Formula & Symmetry & Case & measured & Functional & Remark & V/N [Å^3/atom] \\
\hline
HfCu₄Zn & F4̄3m & ε_[110] = -1%, uniaxial & - & PET-OMat-S (machine-learned potential) & - & 13.7 \\
CTe₂ & P3̄m1 & - & - & rVV10 & - & 22.2 \\
Ni2Cu4Al & R3m & -1.6% biaxial strain in the (0001) plane & - & PET-OMat-S (machine-learned potential) & - & 11.6 \\
GeSiO₄ & Cm & ordered Cm structure with 75% unlike-atom pairs & - & r²SCAN & - & 18.5 \\
MgSn5Se6 & C2/m & - & - & MACE-MPA-0 (machine-learned potential) & - & 26.8 \\
HfTa₄ & Fmmm & - & - & r²SCAN & - & 18.8 \\
C6H28N6S6Si2 & P-1 & - & - & DFT-LDA & doubtful: the cell isn't fully relaxed & 9.4 \\
C2N4O4Te3 & C2/c & -2.4% uniaxial strain along [010] & - & rVV10 & - & 17.0 \\
HP3-SiS₂ & - & at p = 1.5 GPa & SiS2 (I-42d) at ambient pressure: volume 21.34 Å³/atom (diffraction) & HSE & - & 21.5 \\
Sc₃Hf₂TaIr₆ & Cmmm & - & - & GGA-PBEsol & - & 16.5 \\
Al₄NAs₃ & Amm2 & at p = 2 GPa & - & GGA-PBEsol & - & 18.7 \\
Pb2Ge3C & Cm & - & - & GGA-PBEsol & - & 23.7 \\